Within GGA-PBEsol, Sn$_{2}$GaInSr$_{3}$ (space group Imm2, orthorhombic) is found to have a volume per atom of 31.5 A^3/atom.
Within GGA-PBEsol, Fe2Pd8Al (space group C2/m) is found to have a smallest interatomic separation of 2.603 angstrom.
Within HISS, InCuRhNb (space group F-43m, cubic) (remark: doubtful: the gap is so narrow that the bands may be inverted) is found to have a directional harmonic mean hole mass ⟨1/m$_{h}$*⟩⁻¹ of 0.861 m_e.
P-site S in CdPd$_{5}$P (space group P4/mmm, tetragonal) (1 in 4) was studied in TM, where its N(E) within ~0.4 eV of E$_{F}$ equals 0.391 states/eV per atom.
N substituting for O (next to 1 Ti) in Sr3Ti2O6 (space group I4/mmm) (16.7% N) was studied in PBEsol+DMFT, where its maximum dynamically screened moment of a d shell in the paramagnetic state equals 0.305 Bohr magnetons and its maximum equal-time d-shell moment equals 1.300 Bohr magnetons.
In experiments on undoped LiO (P63/mmc), the optical gap is 3.0 eV (powder, 295 K, UV/Vis diffuse reflectance). Bi substituting for Li (site 2 of 2) in hexagonal LiO (space group P63/mmc) (1 in 16) was studied in r2SCAN+rVV10 (remark: doubtful: the moment doesn't fit the electron count, so bands are partly filled on this k-mesh), where its theoretical max. energy gap near E$_{F}$ equals 1.432 eV and its theoretical E$_{gap}$ (HOMO-LUMO) equals 0.000 eV.
In experiments on CoAsS (Pca21), the volume is 14.49 Å³/atom (diffraction). CoAsS (space group Pca21) was studied in GGA-PBEsol, where its volume per atom equals 13.9 A^3/atom.
Within r²SCAN, Ta-site Ca in M-TaYO$_{4}$ (1 in 4) is found to have a length of lattice vector a of 7.264 angstrom, a b of 11.02 angstrom, a c-axis length of 5.268 angstrom, an average bond length at the dopant site (4 nearest neighbors) of 2.272 angstrom and an atomic volume change ΔΩ/Ω$_{0}$ of 3.712 %.